Calculated properties

Ti5Si3 (space group I4/mcm) by r2SCAN → formation energy -0.78 eV/atom; vs lab value: Ti5Si3 (P63/mcm): formation enthalpy -624 kJ/mol (mass spectrometry)
CsZnF$_{4}$ (space group C2/c) by r2SCAN → formation energy -2.36 eV/atom
Ag$_{3}$AuGa (space group Pnma) by r2SCAN → formation energy -0.04 eV/atom
Cs2HgCl2F2 (space group I4/mmm) by r2SCAN+rVV10 → formation energy -2.13 eV/atom
Sc$_{8}$In$_{7}$HfF$_{48}$ (space group R$\bar{3}$) by r2SCAN → formation energy -3.58 eV/atom
DyCr(BO$_{3}$)$_{2}$ (space group R$\bar{3}$) by r2SCAN+U → formation energy -3.00 eV/atom
GdInBr$_{6}$ (space group C2) by r2SCAN+rVV10 → formation energy -1.53 eV/atom
Heusler Pd$_{2}$HfSn (space group Fm$\bar{3}$m) by r2SCAN → formation energy -0.71 eV/atom
Zr$_{8}$Ge$_{7}$WO$_{32}$ (space group I$\bar{4}$) by HSE06 → formation energy -2.64 eV/atom
MnNi$_{5}$ (space group Cmmm) by revTPSS → formation energy -0.08 eV/atom
RbSb (space group P2$_{1}$/c) by r2SCAN+rVV10 → formation energy -0.57 eV/atom; vs lab value: RbSb (P212121): formation enthalpy -100 kJ/mol (298.15 K, National Bureau of Standards selected value)
NbMn (space group Pm$\bar{3}$m) by r2SCAN → formation energy 0.02 eV/atom
ZnBe31O32 (space group Fmm2) by r2SCAN → formation energy -2.90 eV/atom
HfTaN$_{2}$ (space group Pbcm) by PBEsol → formation energy -1.54 eV/atom
LiTaTeO$_{6}$ (space group R3) by r2SCAN → formation energy -2.08 eV/atom
Ga$_{2}$BiP (space group I$\bar{4}$2d) by HSEsol → formation energy -0.21 eV/atom